Q: What does r2SCAN give for Cu6Al in R-3?
A: The lattice parameter a is 10.70 Å, the lattice parameter c is 2.527 Å, the crystal density is 8.123 g/cm³ and the average nearest-neighbor distance is 2.467 Å.

Q: What does HSE06 give for Na2UF8 in I4/mmm, No. 139 ((001)-plane biaxial strain: +3.6%)?
A: The lattice parameter a is 5.811 Å, the lattice parameter c is 10.35 Å, the crystal density is 4.146 g/cm³, the average nearest-neighbor distance is 2.174 Å, the minimum distance from F to its nearest neighbors is 2.105 Å and the maximum distance from F to its first-shell neighbors is 2.105 Å.
As measured, unstrained Na2UF8 (I4/mmm) has a = 5.27, c = 11.2 Å (single crystal, X-ray diffraction).

Task: estimate the r2SCAN result for SrHgGeSe4 in Ama2, No. 40 (at 3 GPa).
Answer: lattice parameter a 10.62 Å, unit cell dimension b 10.51 Å, lattice parameter c 6.632 Å, crystal density 6.073 g/cm³, average nearest-neighbor distance 2.484 Å and minimum distance from Sr to its nearest neighbors 3.111 Å
As measured, SrHgGeSe4 (Ama2) has a = 10.838, b = 10.746, c = 6.638 Å (293 K, X-ray diffraction, on the paper's own axes). As measured, SrHgGeSe4 (orthorhombic, Ama2) at ambient pressure has a density of 5.814 g/cm³ (153 K, calculated from the unit cell).

Q: What does HSE06+D3 give for C17H22B10 in P-1?
A: The lattice parameter a is 6.817 Å, the unit cell dimension b is 11.69 Å, the lattice parameter c is 12.68 Å, the crystal density is 1.232 g/cm³, the average nearest-neighbor distance is 1.165 Å and the minimum distance from B to its nearest neighbors is 1.176 Å.
In experiments on C17H22B10 (P-1), a = 6.971, b = 11.76, c = 12.98 Å (single crystal, 293 K, single-crystal X-ray diffraction, on the paper's own axes).

Task: estimate the r2SCAN result for In3AsSb2 in P-3m1, No. 164 (uniaxial [0001] strain of +0.8%).
Answer: lattice parameter a 4.156 Å, lattice parameter c 21.29 Å, crystal density 6.915 g/cm³, average nearest-neighbor distance 2.945 Å, minimum distance from Sb to its nearest neighbors 3.005 Å and maximum distance from Sb to its first-shell neighbors 3.104 Å

Q: What does r2SCAN give for Pb3SnTe3S in Cm, No. 8?
A: The lattice parameter a is 29.50 Å, the unit cell dimension b is 4.495 Å, the lattice parameter c is 7.912 Å, the crystal density is 7.338 g/cm³, the average nearest-neighbor distance is 3.002 Å and the lattice angle β of the conventional cell is 94.77 °.

Q: What does PBEsol give for NaMg2InSe4 in I-42m, No. 121?
A: The lattice parameter a is 6.251 Å, the lattice parameter c is 11.49 Å, the crystal density is 3.715 g/cm³ and the average nearest-neighbor distance is 2.612 Å.

Task: estimate the r2SCAN result for ZrTi2PtSi4 in Pm, No. 6.
Answer: lattice parameter a 4.904 Å, unit cell dimension b 3.694 Å, lattice parameter c 7.096 Å, crystal density 6.387 g/cm³, average nearest-neighbor distance 2.466 Å and lattice angle β of the conventional cell 90.36 °

Task: estimate the PBEsol result for Mn5FePt2Ni8 in P-1, No. 2 ((001)-plane biaxial strain: -2%).
Answer: lattice parameter a 4.287 Å, unit cell dimension b 6.607 Å, lattice parameter c 6.761 Å, crystal density 10.98 g/cm³, average nearest-neighbor distance 2.467 Å and minimum distance from Ni to its nearest neighbors 2.458 Å

Task: estimate the PBEsol result for ZrTi2V6 in C2/m (at 15 GPa).
Answer: lattice parameter a 9.072 Å, unit cell dimension b 4.234 Å, lattice parameter c 6.504 Å, crystal density 6.770 g/cm³, average nearest-neighbor distance 2.480 Å and minimum distance from Ti to its nearest neighbors 2.484 Å

Task: estimate the r2SCAN+D3(BJ) result for C12H12Cl4AuN2 in P-1 (at 1 GPa).
Answer: lattice parameter a 6.551 Å, unit cell dimension b 7.277 Å, lattice parameter c 8.134 Å, crystal density 2.554 g/cm³, average nearest-neighbor distance 1.304 Å and minimum distance from C to its nearest neighbors 1.078 Å

Q: What does HSE06 give for SnHgZn2S4 in I-42m, No. 121 ((001)-plane biaxial strain: -2%)?
A: The lattice parameter a is 5.589 Å, the lattice parameter c is 12.31 Å, the crystal density is 4.993 g/cm³, the average nearest-neighbor distance is 2.441 Å, the minimum distance from Zn to its nearest neighbors is 2.367 Å and the maximum distance from Zn to its first-shell neighbors is 2.367 Å.